First-principles data

Sc₃Co₂Ga (P4/mmm), -1.2% uniaxial strain parallel to [001] by r2SCAN -> mean lateral strain ε_lat 0.349 %
HfO2 (Pca21), at 2.5 GPa by LDA -> cell volume per atom 10.5 A^3/atom; vs experiment: HfO2 (P21/c) at ambient pressure: volume 11.53 Å³/atom (diffraction)
Ba2Li3Ge (R-3m) by PBEsol -> D_calc 3.767 g/cm3, average distance from each atom to its closest neighbor 3.214 Å, unit cell dimension a 6.105 Å, lattice parameter c 15.08 Å, mean bond length between the Li site and its 6 nearest neighbours 3.058 Å
NbSnS₂Se₂ (P6̄m2), 1 GPa by LDA -> calculated band-gap energy 0.00 eV
tetragonal SrHfO₃ (I4/mcm), under biaxial strain of +1.5% in the (110) plane by HSE06+BSE -> Eb (lowest direct exciton) 0.544 eV, n_BSE(589 nm) 2.137
Ti2NbAl3 (Cmmm) by LDA -> formation enthalpy -0.40 eV/atom
Tl2HSBr (P21/m) by LDA (remark: doubtful: it includes the strain energy of another functional's geometry) -> formation enthalpy -0.52 eV/atom
ZnPbAsSb (Cc), constrained to the ZnSnAsSb lattice by HSE06 (remark: doubtful) -> calculated min. direct gap 0.202 eV
Y₆Pd₂LiAg₃ (I4mm) by r2SCAN (remark: without LO-TO splitting) -> maximum zone-center phonon frequency (no LO-TO splitting) 330 cm-1
Y6SnSiC2 (Fm-3m) by MACE-MPA-0 (machine-learned potential) -> cell volume per atom 22.9 A^3/atom
Li₂HgSnSeTe₃ (Cm), uniaxial strain ∥ [010]: +2.4%, transverse dimensions constant by PBEsol -> elastic strain energy 2.945 meV per atom, uniaxial stress (tension positive) 1.284 GPa
ZrPd5As (P4/mmm) by PBEsol -> formation enthalpy -0.66 eV/atom
HfPtNiZn (F4̄3m) by HSE06 -> minimum optical phonon frequency ω_min at the Γ point (imaginary modes negative) 101.3 cm-1
Ti₂Nb₂CN₃ (Amm2) by PBEsol -> formation enthalpy -1.11 eV/atom
Ga₇P₆As (R3m) by r2SCAN -> minimum optical phonon frequency ω_min at the Γ point (imaginary modes negative) 44.38 cm-1, average lattice thermal conductivity at 300 K 48.35 W m⁻¹ K⁻¹, κ_lat ⊥ c at 300 K 54.60 W m⁻¹ K⁻¹, c-axis component of the lattice thermal conductivity tensor at 300 K 35.85 W m⁻¹ K⁻¹, direction-averaged lattice contribution to the thermal conductivity at 300 K with every element isotopically pure 50.89 W m⁻¹ K⁻¹
TiTa₅Pt₂ (P4̄m2) by MACE-MPA-0 (machine-learned potential) -> minimum optical phonon frequency ω_min at the Γ point (imaginary modes negative) 77.68 cm-1
ordered Cd₀.₅Zn₀.₅Se₀.₂₅Te₀.₇₅ (Cm), constrained to the Mg₂Zn₂SeTe₃ lattice by PBEsol (remark: without LO-TO splitting) -> maximum zone-center phonon frequency (no LO-TO splitting) 191 cm-1
Ra2AsI (R-3m) by rev-vdW-DF2 -> C33 34.21 GPa, C44 16.33 GPa, νH 0.274, speed of sound (longitudinal, polycrystalline) 2.633 km/s, transverse sound velocity vt of the polycrystalline aggregate 1.469 km/s, ΘD (elastic) 137.0 K
Cs₂KCo₃Se₆ (C2/m) by AM05 -> calculated min. direct gap 0.579 eV
AsF₃ (Cmcm) by GW (G0W0 from HSE06) -> calculated min. direct gap 7.560 eV
Sc2ZrTiCu8 (I4/mmm) by r2SCAN -> DOS within ~0.4 eV of EF 0.347 states/eV per atom, spin polarization around the Fermi energy 7.81 %, highest spin magnetic moment among all atomic sites 0.636 μB
MgSnCl₆ (R3̄) by r²SCAN+D3(BJ) -> minimum optical phonon frequency ω_min at the Γ point (imaginary modes negative) 96.43 cm-1, ⟨ε∞⟩ 3.483, directionally averaged long-wavelength refractive index 1.866
LaSbO₄ (C2/c) by MACE-MPA-0+D3(BJ) (machine-learned potential) (remark: without LO-TO splitting) -> maximum zone-center phonon frequency (no LO-TO splitting) 687 cm-1
CuAlS₂ (P6₃/mmc) by r2SCAN -> unit cell dimension a 3.538 Å, lattice parameter c 13.66 Å, D_calc 3.470 g/cm3, average distance from each atom to its closest neighbor 2.202 Å; vs experiment: CuAlS2 (chalcopyrite, I-42d): density 3.47 g/cm³